CsLiN2H4S2O6 (P-1): theory against experiment

Volume. Calculations give 12.7 Å³/atom with DFT (r2SCAN). Experiment gives 12.56 Å³/atom (diffraction).